## Al2AsP (P21/m)
HSE06 results
calculated Eg: 1.0 eV

## Ca3Ga8 (C2/m), Pb substituting for Ga (site 2 of 4), 1 in 24
LDA results
remark: doubtful: it includes the strain energy of another functional's geometry
substitution energy: 0.6 eV

## Ge1 Se4 Sn3 (Cm), 2D form, 2-layer
rev-vdW-DF2 results
remark: doubtful: the gap is so narrow that the bands may be crossed or inverted
calculated Eg: 0.1 eV

## Ti2Pt2GeSi (P-4m2), neutral Ti vacancy (site 1 of 2), under -0.75% of biaxial strain in the (001) plane, 48-atom cell, from the pure elements
PBE results
remark: doubtful: it includes the strain energy of another functional's geometry
ΔEf: 4.2 eV

## GaAl2P3 (Imm2), (010) surface, 11.7 Å film
PBE results
mean nearest-neighbour distance: 2.360 angstrom
film thickness (nucleus to nucleus): 10.15 angstrom
min. internuclear distance: 2.334 angstrom

## GaAlBi2 (P3m1), neutral Bi-on-Ga antisite, 36-atom cell
r2SCAN results
density of states within about 0.4 eV of the Fermi energy: 0.101 states/eV per atom

## Ca1 Si1 Te3 (R3m), 2D form, layer count 1
optB88-vdW results
density of states within about 0.2 eV of the Fermi energy: 0.708 states/eV per atom

## Bi1 Ca6 N2 Si1 (Fm-3m), point defect V_{Ca}^0, relative to the pure elements, supercell of 40 atoms
r2SCAN results
ΔEf: 4.2 eV

## (11-20)-oriented Ti2 Zr1 surface (P-6m2), 7.0 Å thick film
EAM (force field) results
surface energy: 1.3 J m⁻²

## Si5Ge7N16 (P1), neutral N vacancy (site 16 of 16), 28-atom cell
PBE results
average outward displacement of the defect's nearest neighbors: -0.080 angstrom
largest host-atom relaxation distance: 0.216 angstrom

## Hg3 Pb1 S4 (Pm-3m)
PBEsol results
V/N: 22 Å³/atom

## Ge5 Si5 Sn2 (Pm)
SCAN results
calculated electronic gap between occupied and empty levels: 0.102 eV

## zincblende CdTe (F-43m), point defect Mn_{Cd}, site fraction 1/16
SevenNet-0 (machine-learned potential) results
substitution energy: 0.7 eV

## (11-20)-oriented In2 N1 P1 surface (P3m1), 7.6 Å thick film
PET-OMAD-S (machine-learned potential) results
surface energy: 0.5 J m⁻²

## rhombohedral LaGaO3 (R-3c)
MACE-MPA-0 (machine-learned potential) results
V/N: 12 Å³/atom
lab value: volume 11.91 Å³/atom (diffraction)

## Ba1 Hf2 O6 Sr1 (P4/mmm)
revPBE results
calculated Eg: 3.7 eV

## CaBi2 (Cmcm), (001) surface, 9.1 Å film
PBEsol+D3(BJ) results
remark: doubtful
density of states within about 0.2 eV of the Fermi energy: 0.515 states/eV per atom

## C2 Ge1 Si2 Sn1 (P3m1), point defect Sn_{C}^0 (next to 3 Si and 1 Sn), relative to the pure elements, supercell of 24 atoms
PBEsol results
ΔEf: 0.5 eV

## Hf1 O8 Si2 Zr1 (Cm), substitutional vanadium on the silicon site (site 1 of 2), site fraction 1/6
r2SCAN+D3(BJ)-ATM results
net spin magnetization integrated over the cell: 1 μ_B
largest single-site spin moment (m_max): 0.705 μ_B

## Ge2 Si2 Ti1 Zr1 (C2)
PET-MAD-S 1.6 (machine-learned potential) results
remark: without LO-TO splitting
ω_max(Γ): 369 1/cm

## 2H-SiC, point defect B_{Si}, -0.75% (0001) epitaxial strain, dopant fraction 1/18
PBEsol results
substitution energy: 2.2 eV

## Ga1 Mn1 Ni2 (I4/mmm)
LDA results
density of states within about 0.2 eV of the Fermi energy: 0.447 states/eV per atom
average Fermi velocity: 4.602 10⁵ m/s
degree of spin polarisation around EF: 4.22 %
largest single-site spin moment (m_max): 3.419 μ_B
lab value: Ga1 Mn1 Ni2 (L2_1, Fm-3m): ordered moment 2.74 μB (for Mn, extrapolated to 0 K by fit, polarised neutron scattering)

## cubic SrSnO3 (Pm-3m)
rigid-ion Morse (force field) results
bulk modulus K: 155 GPa

## Bi1 Sb1 Sn1 Te4 (R3m), 2D form, layer count 1
PBE results
remark: doubtful
ionization potential: 5.0 eV